| Formula | Symmetry | Case | experiment | Method | Remark | Result |
|---|---|---|---|---|---|---|
| monazite-type EuPO4 | - | - | bulk modulus 127 GPa (polycrystal) | HSEsol | - | incompressibility 133 GPa |
| Au1 Se1 | C2/m, monoclinic | - | formation enthalpy -3.9 kJ/mol (β, 298 K) | BLYP | it relaxed far from the starting structure | heat of formation -0.23 eV/atom |
| As1 Rb3 S11 Ta2 | Cc, monoclinic | - | volume 25.67 Å³/atom (100 K, diffraction) | revPBE | it relaxed far from the starting structure | average volume per atom 33.1 Å^3/atom |
| Na2SiO3 | Cmc21 | - | a = 10.43, b = 6.02, c = 4.81 Å (diffraction, on the paper's own axes) | PBE+D3 | - | lattice parameter along the a axis 10.509 angstrom; unit-cell parameter b 6.078 angstrom; length of lattice vector c 4.813 angstrom |
| Heusler Pd2TiSn | - | - | - | r²SCAN | - | average volume per atom 16.6 Å^3/atom |
| antimonselite (Sb2Se3) | - | at the r2SCAN+rVV10 geometry | refractive index 4.939 (at 800 nm, crystalline state, ellipsometry) | r²SCAN with spin-orbit coupling | by independent particles and with the shift to HSE06's gap, at long wavelengths | refractive index 3.92; double refraction 0.703 |
| gamma'-MoC | P63/mmc | - | MoC (phase not stated): formation enthalpy -2 kcal/mol (298 K) | GGA-PBEsol | - | heat of formation 0.00 eV/atom |
| Gd1 In3 | Pm-3m, cubic | - | a = 4.606 Å (powder, 297 K, X-ray diffraction) | BLYP | - | lattice parameter along the a axis 4.799 angstrom |
| T′-phase Nd2CuO4 | - | - | static permittivity 19.3 (single crystal, in the basal plane, 300 K, infrared reflectance) | r²SCAN+rVV10, with HSE06's ε∞ | - | static k value 15.5 |
| CuMnO2 | C2/m | - | ordered moment 3.03 μB (for Mn, roughly, at 4 K, by neutron diffraction, on a powder) | revPBE+D3 | - | spin moment per Mn atom 3.12 Bohr magnetons |
| B1 Be4 | P4/nmm, tetragonal | - | volume 8.00 Å³/atom (diffraction) | PBE+D3 | - | average volume per atom 7.5 Å^3/atom |
| Fe1 Na1 O2 | Pna2_1, orthorhombic | - | Fe1 Na1 O2 (R-3m): saturation moment per atom 1.25 μB (in a saturating field, pulsed-field magnetization to 25 T) | HSE06+D3 | in its own antiferromagnetic order | net spin moment 0.00 Bohr magnetons per atom |
| Al1 Pd2 | Pnma, orthorhombic | - | - | SCAN | - | average volume per atom 14.1 Å^3/atom |
| L21 Ni2TaAl | - | - | - | MS2 | - | average volume per atom 12.9 Å^3/atom |
| Ca4LaO(BO3)3 | Cm | - | volume 13.01 Å³/atom (diffraction) | LDA | - | average volume per atom 12.3 Å^3/atom |
| orthorhombic GeS | - | - | formation enthalpy -69 kJ/mol (orthorhombic) | GGA-PBEsol | - | heat of formation -0.31 eV/atom |